- Al₄GaLa₂Si (Amm2, no. 38): DFT-PBEsol bulk modulus 73 GPa
- Hf2IrAl5 (C2/m): DFT-HSE06 bulk modulus 128 GPa
- RhSeBr (P3m1, no. 156), lattice fixed to that of RhTeBr: DFT (LDA) bulk modulus 12 GPa
- In5GaAlP7 (R3m): PET-OMat-S (machine-learned potential) bulk modulus 63 GPa
- AlTl₈ (I4/mmm, no. 139): PET-OMat-S (machine-learned potential) bulk modulus 24 GPa
- Ga₂STe₂ (Imm2, no. 44): DFT-r2SCAN bulk modulus 27 GPa
- PdTe (Fm3̄m, no. 225): DFT-PBEsol bulk modulus 113 GPa
- TeBiCl (P3m1, no. 156): r²SCAN+D3(BJ) bulk modulus 23 GPa; vs experimental value: TeBiCl (hexagonal layered low-pressure phase, P63mc): bulk modulus 29 GPa (high-pressure powder XRD)
- InFeMnV (F4̄3m, no. 216): MACE-MPA-0 (machine-learned potential) bulk modulus 122 GPa
- PNi₂GaO₆ (R3, no. 146): MACE-MPA-0 (machine-learned potential) bulk modulus 199 GPa
- CdMgTe₂ (P4̄m2, no. 115): PBEsol+D3(BJ) bulk modulus 41 GPa
- HgPb₂Se₂Te (Cm, no. 8): DFT-r2SCAN bulk modulus 28 GPa
- Al₂Sr₂Se₅ (Ima2, no. 46): PET-OMAD-S (machine-learned potential) bulk modulus 49 GPa
- Pb₂Ir₂Mg (Pmmn, no. 59): PET-MAD-S 1.6 (machine-learned potential) bulk modulus 106 GPa
- NiTi₂F₉ (P3̄m1, no. 164): CHGNet 0.3.0 (machine-learned potential) bulk modulus 91 GPa
- LiMgSc8Cu2Zn4 (P2/m): PET-OMat-S (machine-learned potential) bulk modulus 67 GPa
- Hg₂SiSe₄ (I4̄2m, no. 121), lattice fixed to that of Hg₂SiS₄: DFT-PBEsol bulk modulus 55 GPa
- V₂Al₂BaO₈ (P3̄, no. 147): SevenNet-l3i5 (machine-learned potential) bulk modulus 71 GPa
- Al6C3N2 (R-3m): DFT-r2SCAN bulk modulus 177 GPa
- In₃Ra₂BaSi₃H₃ (R3, no. 146): DFT-r2SCAN bulk modulus 44 GPa
- GaAg₂Ca₃ (P4/mmm, no. 123): DFT-PBEsol bulk modulus 42 GPa
- Al₄Cr (I4/m, no. 87): PET-OMat-S (machine-learned potential) bulk modulus 99 GPa
- AlCo₂Si₂ (P3̄m1, no. 164): DFT (LDA) bulk modulus 201 GPa
- Ag₂TeBr₆ (R3̄, no. 148): MACE-MPA-0+D3(BJ) (machine-learned potential) bulk modulus 19 GPa